* Y4IrAg3 in P4/mmm: DFT (r2SCAN) ΔEf -0.5 eV per atom
* La2Co3RhPt6 in C2/m: DFT (PBEsol) (remark: not the ground state) ΔEf -0.5 eV per atom
* MoVS4 in Cm: HSE06+D3(BJ) (remark: doubtful: it includes the strain energy of another functional's geometry) ΔEf -1.0 eV per atom
* Ba4Au3 in C2/m: r²SCAN+SOC (remark: doubtful: it includes the strain energy of another functional's geometry) ΔEf -0.7 eV per atom
* Al2GaB3N6 in P31m: PET-OMat-S (machine-learned potential) ΔEf -0.8 eV per atom
* Zr2TaSe6 in R-3, 2D sheet, 1 layer: r²SCAN+D3(BJ) ΔEf -1.2 eV per atom
* SrTiSn3 in P63/mmc: DFT (PBEsol) ΔEf -0.5 eV per atom
* Ca4Cd3Ag in Im-3m: r²SCAN+SOC (remark: doubtful: it includes the strain energy of another functional's geometry) ΔEf -0.3 eV per atom
* copper germanium selenide (Cu2GeSe3) in Cmc21: DFT (r2SCAN) ΔEf -0.3 eV per atom; vs measured: Cu2GeSe3 (Cc): formation enthalpy -0.3 eV per atom (at 298 K, by electromotive force measurements)
* Mg2CoBr6 in P-31m, 2D sheet, 1 layer: rev-vdW-DF2 ΔEf -1.3 eV per atom
* indium monoantimonide-IV in Cmcm: hybrid DFT (HSE06) (remark: doubtful: it includes the strain energy of another functional's geometry) ΔEf 0.0 eV per atom; vs measured: InSb (cubic, F-43m): formation enthalpy -30.5 kJ/mol (298 K)
* Hf2TiSiGe in Cm: MACE-MPA-0 (machine-learned potential) ΔEf -0.6 eV per atom
* Al3Sc6In2GaN12 in P-1: DFT (PBEsol) ΔEf -1.3 eV per atom
* Sr3NiAl3Ge2 in P-62m: DFT (r2SCAN) ΔEf -0.4 eV per atom
* InAlAsSb in R3m: DFT (r2SCAN) ΔEf -0.3 eV per atom
* Pt6NiZn2 in Fmmm: DFT (r2SCAN) ΔEf -0.3 eV per atom